First-principles data

compound; space group; functional; remark; result; experiment
Co2Sr2O5; Ima2, orthorhombic; BEEF-vdW; -; "unit-cell edge length a 16.465 Å; b-axis lattice constant 5.494 Å; lattice parameter c 5.409 Å"; a = 15.778, b = 5.574, c = 5.47 Å (diffraction, on the paper's own axes)
V5Ge3; I4/mcm, tetragonal; optB86b-vdW; -; "unit-cell edge length a 9.517 Å; lattice parameter c 4.805 Å"; a = 9.55, c = 4.83 Å (W5Si3 type)
rhombohedral Ni3S2; -; r²SCAN; -; unit-cell edge length a 5.690 Å; a = 5.74, c = 7.139 Å (heazlewoodite)
Ta5Ge3; I4/mcm, tetragonal; r²SCAN0; -; "unit-cell edge length a 6.598 Å; lattice parameter c 11.975 Å"; a = 6.6, c = 12.01 Å (α, tetragonal)
PtCu3; Pm-3m; revPBE+D3; -; unit-cell edge length a 3.643 Å; a = 3.682 Å (ordered Cu3Au type)
Ba2CoWO6; Fm-3m; PBE+U; -; unit-cell edge length a 8.194 Å; a = 8.108 Å (diffraction)
1T-TiSe2; P-3m1; AM05; -; "unit-cell edge length a 3.470 Å; lattice parameter c 6.338 Å"; a = 3.53, c = 6 Å (CdI2 type)
cubic ZrCaO3; -; vdW-DF2; -; unit-cell edge length a 4.184 Å; a = 4.02 Å (diffraction)
8H hexagonal perovskite Ta3Ba4LiO12; -; r²SCAN0; -; "unit-cell edge length a 5.771 Å; lattice parameter c 19.056 Å"; a = 5.802, c = 19.085 Å (8H perovskite)
Ru3Ba4O10; Cmce, orthorhombic; MS2; -; "unit-cell edge length a 5.795 Å; b-axis lattice constant 13.190 Å; lattice parameter c 13.055 Å"; a = 5.767, b = 13.245, c = 13.064 Å (10 K, neutron powder diffraction, on the paper's own axes)
linnaeite (Co3S4); -; PBE+D3; D3 may have made this false; unit-cell edge length a 9.192 Å; a = 9.36 Å (spinel)
SrB6; Pm-3m, cubic; BLYP; -; unit-cell edge length a 4.221 Å; a = 4.2 Å (CaB6 type (D21))
Mo2K2O7; P-1, triclinic; r²SCANh; -; "unit-cell edge length a 6.969 Å; b-axis lattice constant 7.229 Å; lattice parameter c 7.548 Å; angle between the b and c axes 82.12 degrees; crystallographic angle β 68.36 degrees; γ 85.73 degrees"; -
TlTiO(PO4); Pna21; LDA; -; "unit-cell edge length a 12.765 Å; b-axis lattice constant 6.394 Å; lattice parameter c 10.476 Å"; a = 12.906, b = 6.468, c = 10.519 Å (293 K, diffraction, on the paper's own axes)
beta-Pt3Nb; -; optB86b-vdW; -; "unit-cell edge length a 4.902 Å; b-axis lattice constant 5.573 Å; lattice parameter c 9.344 Å; crystallographic angle β 100.69 degrees"; b = 5.537 Å (on the paper's own axes)
Mg3SrSiN4; I41/a, tetragonal; HSE06+D3; -; "unit-cell edge length a 11.351 Å; lattice parameter c 13.384 Å"; a = 11.495, c = 13.512 Å (293 K, diffraction)